{"compound": "Ni2AuSn", "space_group": "P4/mmm", "method": "PET-OMat-S (machine-learned potential)", "remark": "without LO-TO splitting", "highest phonon wavenumber at q = 0 (without LO–TO splitting) [cm^-1]": 207}
{"compound": "tetragonal PdS (palladium(II) sulfide)", "space_group": "#131", "experiment": "PdS (tetragonal PdS, P42/m): highest zone-centre phonon = 400.1 cm⁻¹ (ceramic, 10 K, Raman scattering)", "method": "GGA-PBE", "remark": "without LO-TO splitting", "highest phonon wavenumber at q = 0 (without LO–TO splitting) [cm^-1]": 388}